* AlBAsSb [Pmm2]: GGA-PBEsol volume 21 Å³ per atom
* rhombohedral RuNi [R-3m], biaxial ε∥ = -1.6%, (0001) plane: PET-OMat-S (machine-learned potential) volume 12 Å³ per atom
* Al3Ga2PAs4 [R3m]: GFN1-xTB (tight binding) volume 22 Å³ per atom
* MoCSi [I4mm]: GGA-PBEsol volume 11 Å³ per atom
* Cs2PbSnBr6 [P4/mmm]: GGA-PBE volume 42 Å³ per atom
* indium antimonide (InSb), biaxial ε∥ = +1%, (001) plane: GGA-PBE volume 37 Å³ per atom [measured: unstrained InSb (F-43m): volume = 34.12 Å³/atom (diffraction)]
* tetragonal HZO (HfZrO4) [P-4m2], biaxial ε∥ = +0.5%, (001) plane: SevenNet-0+D3(BJ) (machine-learned potential) volume 11 Å³ per atom
* tetragonal AgBiO2 [P4mm], under 3 GPa: r²SCAN volume 15 Å³ per atom
* Hf2TaNiSi4 [Pm]: MACE-MPA-0 (machine-learned potential) volume 15 Å³ per atom
* GeSb2SeTe3 [R3m], -0.8% biaxial strain in the (0001) plane: rev-vdW-DF2 volume 29 Å³ per atom
* orthorhombic CoNi2B3 [Cmcm]: GGA-PBE volume 8 Å³ per atom
* LaTiAl2O6 [P4/mmm]: MACE-MPA-0 (machine-learned potential) volume 10 Å³ per atom
* delta′-niobium nitride [P63/mmc], uniaxial [0001] strain of +2.4%: r²SCAN volume 11 Å³ per atom [measured: unstrained NbN (P63/mmc): volume = 10.55 Å³/atom (diffraction)]
* tetragonal La2FeAlO6 [P4/mmm]: PET-OMat-S (machine-learned potential) volume 11 Å³ per atom
* BaZn2 [Imma], -3% biaxial strain in the (001) plane: PET-MAD-S 1.6 (machine-learned potential) volume 28 Å³ per atom
* AgAuO [P4/mmm], at 2.5 GPa: GGA-PBEsol volume 15 Å³ per atom
* trigonal Ga8As7P [P3m1], biaxial ε∥ = -1.6%, (0001) plane: PET-MAD-S 1.6+D3(BJ) (machine-learned potential) volume 22 Å³ per atom
* hexagonal B3N2Sb [P-6m2]: rev-vdW-DF2 volume 14 Å³ per atom
* orthorhombic Na2PdCrF7 [Imma]: PBE+U volume 14 Å³ per atom
* tetragonal InAlPAs [P-4m2]: PET-MAD-S 1.6 (machine-learned potential) volume 24 Å³ per atom
* trigonal CdMgSSe [P3m1], under 4 GPa: GGA-PBEsol volume 24 Å³ per atom
* Li2CuTeS3I [Cm], -1% biaxial strain in the (010) plane: PET-OMat-S (machine-learned potential) volume 24 Å³ per atom
* Ba3ZrTi2O9 [Amm2], +2% biaxial strain in the (001) plane: PET-OMAD-S (machine-learned potential) volume 14 Å³ per atom
* tetragonal ScCuCr2S4 [P4/mmm]: PET-OMat-S (machine-learned potential) volume 16 Å³ per atom